| Formula | Space group | System | Method | Cell volume per atom [Å3/atom] | observed |
|---|---|---|---|---|---|
| Ho₃Hg | I4̄ | - | DFT-r2SCAN | 28.6 | - |
| FeTh2S5 | C2/c | - | DFT-r2SCAN | 21.6 | - |
| Gd3NCl6 | Cm | - | r2SCAN+rVV10 | 22.1 | - |
| Fe₅Co₃ | Im3̄m | - | DFT-r2SCAN | 11.4 | - |
| MgHf2O5 | Cc | no spin | DFT-r2SCAN | 11.5 | - |
| EuNiSi | I4₁md | - | DFT-r2SCAN | 19.5 | - |
| TaIrSi | P6̄2m | - | DFT-r2SCAN | 14.7 | TaIrSi (Pnma): volume 14.64 Å³/atom (diffraction) |
| GdGa6 | P4/nbm | - | DFT-r2SCAN | 19.1 | - |
| TlBiCdTe₃ | P6₃mc | - | r2SCAN+rVV10 | 35.0 | - |
| YPtCl₇ | R3 | - | r2SCAN+rVV10 | 27.0 | - |
| ZnB₂S₄ | I4̄ | - | DFT-PBE | 15.9 | - |
| sodium antimonate (NaSbO₃) | C2/m | - | DFT-r2SCAN | 14.3 | NaSbO3 (R-3): volume 12.92 Å³/atom (diffraction) |
| RbLiMoO4 | Cm | - | DFT-r2SCAN | 18.6 | - |
| strontium uranate (SrUO₄) | R3̄m | - | DFT-PBE | 14.0 | - |
| Y₂NiGe₂ | Immm | - | DFT-PBEsol | 19.3 | - |
| Li₄Ni₃CoO₈ | C2/m | - | DFT-r2SCAN | 8.2 | - |